InSb (indium antimonide) (space group Cmcm), +3.6% biaxial strain in the (010) plane / r2SCAN / unit cell dimension a: 6.294 Å / cell length b: 6.045 Å / unit cell dimension c: 19.08 Å / mass per unit volume: 6.493 g/cm3 / nearest-neighbor distance averaged over all atoms: 2.971 Å / maximum first-shell bond length around antimony: 4.317 Å; vs measured: unstrained InSb (cubic, F-43m): density 5.775 g/cm³ (300 K)
PdPtSn2S8 (space group P-1), +1.2% biaxial strain in the (100) plane / r2SCAN+D3(BJ) / unit cell dimension a: 5.892 Å / cell length b: 7.259 Å / unit cell dimension c: 7.260 Å / mass per unit volume: 5.248 g/cm3 / nearest-neighbor distance averaged over all atoms: 2.429 Å / distance from sulfur to the closest atom in its first coordination shell: 2.394 Å
YSc$_3$O$_6$ (space group R-3) / r2SCAN / unit cell dimension a: 5.544 Å / unit cell dimension c: 14.82 Å / mass per unit volume: 4.038 g/cm3 / nearest-neighbor distance averaged over all atoms: 2.080 Å
AgGaBr$_2$I$_2$ (space group P1) / r2SCAN / unit cell dimension a: 6.325 Å / cell length b: 6.358 Å / unit cell dimension c: 7.046 Å / mass per unit volume: 4.335 g/cm3 / nearest-neighbor distance averaged over all atoms: 2.492 Å / average nearest-neighbor distance around Ga (CN = 4): 2.460 Å
Mo$_4$C$_3$ (space group R3m) / PBEsol / unit cell dimension a: 2.997 Å / unit cell dimension c: 29.70 Å / mass per unit volume: 9.057 g/cm3 / nearest-neighbor distance averaged over all atoms: 2.122 Å
Ga3B4P7 (space group I-4m2) / r2SCAN / unit cell dimension a: 3.445 Å / unit cell dimension c: 35.49 Å / mass per unit volume: 3.700 g/cm3 / nearest-neighbor distance averaged over all atoms: 2.091 Å / distance from boron to the closest atom in its first coordination shell: 2.036 Å / maximum first-shell bond length around boron: 2.045 Å
VTiB$_2$ (space group Amm2), at 10 GPa / r2SCAN / unit cell dimension a: 2.965 Å / cell length b: 3.092 Å / unit cell dimension c: 8.179 Å / mass per unit volume: 5.335 g/cm3 / nearest-neighbor distance averaged over all atoms: 2.016 Å / mean distance between the titanium site and the 7 closest atoms: 2.300 Å
In6PAs2Sb3 (space group P3m1) / r2SCAN / unit cell dimension a: 4.455 Å / unit cell dimension c: 21.87 Å / mass per unit volume: 5.455 g/cm3 / nearest-neighbor distance averaged over all atoms: 2.684 Å
ordered Sc$_{0.25}$Al$_{0.75}$N (space group P3m1), -3% biaxial strain in the (0001) plane / r2SCAN / unit cell dimension a: 3.099 Å / unit cell dimension c: 10.49 Å / mass per unit volume: 3.462 g/cm3 / nearest-neighbor distance averaged over all atoms: 1.898 Å / distance from nitrogen to the closest atom in its first coordination shell: 1.878 Å / maximum first-shell bond length around nitrogen: 2.154 Å
YVO4 (space group I41/amd) / r2SCAN / unit cell dimension a: 7.131 Å / unit cell dimension c: 6.296 Å / mass per unit volume: 4.229 g/cm3 / nearest-neighbor distance averaged over all atoms: 1.810 Å; vs measured: a = 7.1, c = 6.27 Å (X-ray diffraction), density 4.22 g/cm³ (298 K)
alpha-aluminum arsenate, +1.5% biaxial strain in the (0001) plane / HSE06 / unit cell dimension a: 5.186 Å / unit cell dimension c: 11.27 Å / mass per unit volume: 3.149 g/cm3 / nearest-neighbor distance averaged over all atoms: 1.682 Å / distance from aluminum to the closest atom in its first coordination shell: 1.748 Å / maximum first-shell bond length around aluminum: 1.750 Å; vs measured: unstrained AlAsO4 (P3221): a = 5.027, c = 11.213 Å (293 K, X-ray diffraction); unstrained AlAsO4 (trigonal, P3121): density 3.359 g/cm³
Ag$_3$BiSe$_4$ (space group C2/m) / r2SCAN / unit cell dimension a: 11.03 Å / cell length b: 8.062 Å / unit cell dimension c: 4.186 Å / mass per unit volume: 7.568 g/cm3 / nearest-neighbor distance averaged over all atoms: 2.683 Å / β (conventional cell): 90.54 deg
FeAl (iron monoaluminide) (space group Imma), +3% biaxial strain in the (001) plane / r2SCAN / unit cell dimension a: 3.228 Å / cell length b: 4.132 Å / unit cell dimension c: 7.951 Å / mass per unit volume: 5.187 g/cm3 / nearest-neighbor distance averaged over all atoms: 2.490 Å / distance from iron to the closest atom in its first coordination shell: 2.408 Å; vs measured: unstrained FeAl (Pm-3m): density 5.56 g/cm³
PbSnS$_2$ (space group R-3m) / r2SCAN / unit cell dimension a: 4.169 Å / unit cell dimension c: 20.43 Å / mass per unit volume: 6.319 g/cm3 / nearest-neighbor distance averaged over all atoms: 2.932 Å / distance from tin to the closest atom in its first coordination shell: 2.915 Å / maximum first-shell bond length around tin: 2.915 Å; vs measured: PbSnS2 (teallite, Pnma): density 6.57 g/cm³ (calculated from X-ray cell)
monoclinic Sb2SSeTe (space group P2_1/m), (010) plane strained biaxially by +1% / r2SCAN+D3(BJ) / unit cell dimension a: 7.174 Å / cell length b: 4.060 Å / unit cell dimension c: 10.44 Å / mass per unit volume: 5.446 g/cm3 / nearest-neighbor distance averaged over all atoms: 2.701 Å / distance from antimony to the closest atom in its first coordination shell: 2.518 Å
VSb4 (space group C2/c) / PBEsol / unit cell dimension a: 6.328 Å / cell length b: 12.82 Å / unit cell dimension c: 6.738 Å / mass per unit volume: 6.939 g/cm3 / nearest-neighbor distance averaged over all atoms: 2.630 Å / β (conventional cell): 109.6 deg
wurtzite MgO (space group P63mc) / r2SCAN / unit cell dimension a: 3.284 Å / unit cell dimension c: 5.025 Å / mass per unit volume: 2.852 g/cm3 / nearest-neighbor distance averaged over all atoms: 1.968 Å / average nearest-neighbor distance around O (CN = 4): 1.972 Å; vs measured: MgO (magnesia, Fm-3m): density 3.58 g/cm³
ZnGePAs (space group Cc) / HSE06 / unit cell dimension a: 7.901 Å / cell length b: 7.902 Å / unit cell dimension c: 6.736 Å / mass per unit volume: 4.733 g/cm3 / nearest-neighbor distance averaged over all atoms: 2.372 Å / β (conventional cell): 125.5 deg
ZrSSe (space group P2$_1$/m), +0.75% biaxial strain in the (100) plane / HSE06+D3 / unit cell dimension a: 6.182 Å / cell length b: 3.749 Å / unit cell dimension c: 6.480 Å / mass per unit volume: 4.474 g/cm3 / nearest-neighbor distance averaged over all atoms: 2.597 Å / distance from selenium to the closest atom in its first coordination shell: 2.684 Å
CaPbF6 (space group Fm-3m), at 4 GPa / r2SCAN / unit cell dimension a: 8.451 Å / mass per unit volume: 3.975 g/cm3 / nearest-neighbor distance averaged over all atoms: 2.061 Å; vs measured: CaPbF6 (Fm-3m) at ambient pressure: a = 8.476 Å (diffraction)
Cs$_2$SrZn$_2$S$_4$ (space group C2/m) / r2SCAN / unit cell dimension a: 15.92 Å / cell length b: 4.121 Å / unit cell dimension c: 8.221 Å / mass per unit volume: 4.010 g/cm3 / nearest-neighbor distance averaged over all atoms: 2.652 Å / β (conventional cell): 109.9 deg
chalcopyrite CuBSe$_2$, +3% uniaxial strain along [110] / r2SCAN / unit cell dimension a: 5.369 Å / unit cell dimension c: 9.509 Å / mass per unit volume: 5.631 g/cm3 / nearest-neighbor distance averaged over all atoms: 2.161 Å / distance from copper to the closest atom in its first coordination shell: 2.385 Å / maximum first-shell bond length around copper: 2.421 Å
GaAlO$_3$ (space group R3m), at 2 GPa / rev-vdW-DF2 / unit cell dimension a: 3.100 Å / unit cell dimension c: 17.78 Å / mass per unit volume: 4.872 g/cm3 / nearest-neighbor distance averaged over all atoms: 1.907 Å / distance from aluminum to the closest atom in its first coordination shell: 1.985 Å / maximum first-shell bond length around aluminum: 2.040 Å
Rb$_2$H$_2$Te (space group C2/c), +0.8% biaxial strain in the (100) plane / r2SCAN / unit cell dimension a: 10.54 Å / cell length b: 6.058 Å / unit cell dimension c: 10.55 Å / mass per unit volume: 3.182 g/cm3 / nearest-neighbor distance averaged over all atoms: 2.431 Å / distance from rubidium to the closest atom in its first coordination shell: 3.482 Å